VC10N2H8F3 (I222): theory against experiment

### Volume
| source | value | notes |
|---|---|---|
| r²SCAN+rVV10 | 9.66 Å³/atom | calculated |
| measured | 9.64 Å³/atom | 150 K, diffraction |